Simulation summary

DFT-r2SCAN predicts that a neutral Sb interstitial in PbSb2O6-type SrSb2O6 [P-31m] (27-atom cell) has a theoretical widest band gap in the vicinity of the Fermi level of 1.846 eV and a theoretical highest occupied to lowest unoccupied eigenvalue gap of 0.000 eV. Measurements on undoped SrSb2O6 (P-31m) find a band gap of 5.0 eV (powder, optical).